## Pt5ZnAs (platinum zinc arsenide) [P4/mmm, No. 123]
GGA-PBEsol results
DOS within ~0.4 eV of E_F: 0.465 states/eV per atom

## Mg2Y2Cu intermetallic [C2/c, No. 15], neutral point defect Va(Y), periodic cell with 30 atoms
LDA results
DOS within ~0.4 eV of E_F: 0.851 states/eV per atom

## rock-salt scandium monoselenide (110) surface [Fm-3m, No. 225], thickness t = 3.8 Å
HISS results
calculated electronic band gap: 0.00 eV

## K3NbSeTe3 [R3m, No. 160], neutral point defect Va(K), periodic cell with 32 atoms
LDA results
calculated widest gap in the density of states around E_F: 1.040 eV
calculated highest occupied to lowest unoccupied eigenvalue gap: 0.000 eV

## β-InSe [P63/mmc], V substituting for Se, 1 in 16
HSE results
remark: doubtful: the moment doesn't fit the electron count, so bands are partly filled on this k-mesh
calculated widest gap in the density of states around E_F: 0.232 eV
calculated highest occupied to lowest unoccupied eigenvalue gap: 0.000 eV
net spin magnetic moment per cell: 3.5 μB
largest on-site spin moment: 2.855 μB
observed: InSe (P63/mmc): band gap = 1.34 eV (as the energy of the lowest free exciton, at 17 K, by optical absorption, on a single crystal)

## Fe2CoNiGe8 (iron cobalt nickel germanide) [Immm, No. 71]
GGA-PBEsol results
incompressibility: 121 GPa

## Mg4Ta3TiN8 (magnesium tantalum titanium nitride) [R-3m, No. 166], point defect C(N) (next to 3 Mg, 2 Ta and 1 Ti), 1 out of 16
HSE results
energy of substitution: 1.97 eV

## Zr2TiGeO8 (100) surface [Imm2, No. 44], thickness t = 9.9 Å
HISS results
remark: doubtful: it includes the strain energy of another functional's geometry
surface energy per unit area: 1.15 J m-2

## BaCdOSe [P6_3mc, No. 186]
HSE results
unit-cell edge length a: 4.294 Å
c: 12.77 Å

## Be3Mn4Si3O12Se [P-43n]
GGA-PBEsol results
remark: not the ground state
calculated electronic band gap: 1.92 eV

## Nb3Ge2 (niobium germanide) [P4/mbm, No. 127], neutral point defect Nb(Ge), periodic cell with 30 atoms
HISS results
DOS within ~0.4 eV of E_F: 0.391 states/eV per atom

## MnRhCl6 (manganese rhodium chloride) [C2, No. 5], two-dimensional (2D) nanosheet, number of layers: 1
HSE results
magnetic moment: 0.50 μB per atom

## IrZn8 intermetallic, (100)-oriented slab, t_film ≈ 8 Å, surface ∥ parent {110}_cubic, outermost Zn → Cd
optPBE-vdW results
remark: doubtful
DOS within ~0.2 eV of E_F: 0.345 states/eV per atom

## Y2GeSb [Cmcm]
PET-OMAD-S (machine-learned potential) results
remark: without LO-TO splitting
highest-frequency Γ mode without LO–TO splitting: 201 cm^-1

## Sn3Pb intermetallic [I-42d, No. 122]
MS2 results
calculated electronic band gap: 0.00 eV

## CaIn2SnO6 [R3], neutral In vacancy (site 1 of 2), 30-atom cell, from the pure elements
r²SCAN results
remark: doubtful: the cell, or its vacuum, may be too small for this result
energy of formation: 8.89 eV

## Mn4FeNi5 intermetallic [C2/m, No. 12]
HSE results
DOS within ~0.4 eV of E_F: 0.205 states/eV per atom
spin polarization around the Fermi energy: 9.05 %
largest on-site spin moment: 4.003 μB

## Sc4AgZn5 [P4/mmm]
MACE-MPA-0 (machine-learned potential) results
incompressibility: 64 GPa

## TaNbFe2B2 (tantalum niobium iron boride) [Amm2, No. 38], neutral point defect Va(Nb), periodic cell with 30 atoms
r²SCAN results
average outward breathing displacement of the defect's nearest neighbours: -0.026 Å
largest displacement of a host atom: 0.092 Å

## YMnGe [Pnma], Mo substituting for Mn, 1 in 8
MACE-MPA-0 (machine-learned potential) results
energy of substitution: 0.29 eV

## La4InGa2 intermetallic [R-3m, No. 166], (10-11) facet, thickness t = 13.4 Å
LDA results
DOS within ~0.2 eV of E_F: 0.873 states/eV per atom

## CuPS [Pnma, No. 62], neutral point defect S(P), supercell size: 24 atoms, reference: pure elements
LDA results
remark: doubtful: it includes the strain energy of another functional's geometry
energy of formation: 0.85 eV

## BaFeRhAs2 (barium iron rhodium arsenide) [I-4m2, No. 119], neutral point defect Rh(As), periodic cell with 25 atoms
r²SCAN results
average outward breathing displacement of the defect's nearest neighbours: -0.265 Å
largest displacement of a host atom: 0.388 Å

## Ba2MgAu intermetallic [R3m, No. 160], (11-20) facet, thickness t = 19.0 Å
vdW-DF-C09 results
E_vac − E_F: 1.64 eV

## Nb12Pd3In intermetallic [Pmmm, No. 47], neutral point defect Va(Nb) (site 5 of 5), supercell size: 32 atoms, reference: pure elements
GGA-PBEsol results
energy of formation: 2.39 eV

## MgPb3Sn2S6 (magnesium lead tin sulfide) [P3m1, No. 156], point defect Cl(S) (site 6 of 6), 1 out of 18
r²SCAN results
remark: doubtful: the cells may differ in a second way, such as a distortion that only some of them made, so their differences needn't come from the stated change
energy of substitution: -0.25 eV

## Cd3Hg2Se2Te3 [Cm, No. 8]
r2SCAN+SOC results
remark: doubtful: the gap is so narrow that the bands may be crossed or inverted
calculated electronic band gap: 0.12 eV

## Fe3O4 [Amm2], Ca substituting for Fe (site 1 of 2), 1 in 18
v2-sregTM results
remark: doubtful: the cells may differ in a second way, such as a distortion that only some of them made, so their differences needn't come from the stated change
DOS within ~0.4 eV of E_F: 0.382 states/eV per atom

## Ca3LaTi4O12 (calcium lanthanum titanium oxide) [Pm, No. 6]
r2SCAN+D3(BJ)-ATM results
DOS within ~0.4 eV of E_F: 0.214 states/eV per atom

## Mg3Sc4Cu [P4/mmm], neutral Mg-on-Sc antisite (13-fold site), 32-atom cell
HSE results
DOS within ~0.4 eV of E_F: 0.640 states/eV per atom

## Nb3Mo4 intermetallic [R-3, No. 148], point defect Ta(Nb), 8.33% Ta doping
GGA-PBEsol results
DOS within ~0.4 eV of E_F: 0.616 states/eV per atom

## Sc2TeSe [P-6m2], (11-20) surface, 3.9 Å film
PET-OMat-S (machine-learned potential) results
surface energy per unit area: 0.41 J m-2